First-principles data

Compound	Space group	Case	experiment	Functional	Remark	net spin moment [μ_B/atom]
L12 FeNi3	Pm-3m, No. 221	-	saturation moment per atom = 1.2 μB (Cu3Au type, ordered, approximate)	LDA	-	1.16
VSnS2Se2	Pm	-	-	PBE+D3(BJ)	-	0.12
Fe	-	(001) film, about 8 Å thick, with Ni for the outermost Fe	-	PBEsol	doubtful: the cells may be in different spin or electronic states, so their differences needn't come from the stated change	1.73
MnTiSrBaO6	Pmmm, No. 47	-	-	PBEsol	-	0.30
(0001)-oriented Fe2O3 surface	R-3c, No. 167	film 4.4 angstroms in thickness	-	r2SCAN+rVV10	-	1.20
Fe2AsI	P4mm, No. 99	-	-	LDA	-	1.22
NaTiWO4	P3m1	sheet, 1 layer	-	optB86b-vdW	-	0.09
(10-10)-oriented hexagonal FeGe surface	P6/mmm, No. 191	film 5.7 angstroms in thickness	-	PBE	-	0.92
(11-20)-oriented MnCdTe2 surface	R3m, No. 160	film 4.6 angstroms in thickness	-	vdW-DF2	not the ground state	1.25
Fe3Co	Cmmm	-	Fe0.75Co0.25 (alloy, Im-3m): saturation moment per atom = 2.45 μB (magnetization)	PBEsol	-	2.22
(001)-oriented MnLaSi2 surface	Cmcm, No. 63	film 10.0 angstroms in thickness	-	PBEsol	-	0.53
(11-20)-oriented MnCdSSe surface	R3m, No. 160	film 7.6 angstroms in thickness	-	PBE	not the ground state	1.24